Computed values

Cd2SeS (Pmn21), +1.5% biaxial strain in the (001) plane, other dimensions held | DFT-r2SCAN | electron effective mass m*: 0.12 m_e
high tridymite (SiO₂), under 2 GPa pressure | non-SCC DFTB (tight binding) | average volume per atom: 16.0 A^3/atom [experimental value: SiO2 (P63/mmc) at ambient pressure: volume 15.23 Å³/atom (diffraction)]